DFT results

GFN1-xTB (tight binding) run on SnSi3 (P21/m) finished: atomic volume = 24 A^3/atom
Stillinger-Weber (force field) run on Cd3Hg4S4Se3 (R3m) finished: atomic volume = 26 A^3/atom
GFN1-xTB (tight binding) run on Ir7Ni (C2/m), biaxial ε_∥ = -1.2%, (100) plane finished: atomic volume = 15 A^3/atom
PET-OMat-S+D3(BJ) (machine-learned potential) run on fluorite calcium fluoride, biaxial ε_∥ = +2%, (001) plane finished: atomic volume = 14 A^3/atom [observed: unstrained CaF2 (Fm-3m): volume 13.59 Å³/atom (298 K, diffraction)]
WC run on NaCl-type lithium bromide finished: atomic volume = 20 A^3/atom [observed: volume 20.81 Å³/atom (diffraction)]
PBEsol run on PbCd5S2Se4 (Cm) finished: atomic volume = 28 A^3/atom
revTPSS run on Ga2CS (P3m1) finished: atomic volume = 16 A^3/atom
PW91 run on Y4Pd4AlBi (P4/m), [100] axis strained uniaxially by +1.5% finished: atomic volume = 22 A^3/atom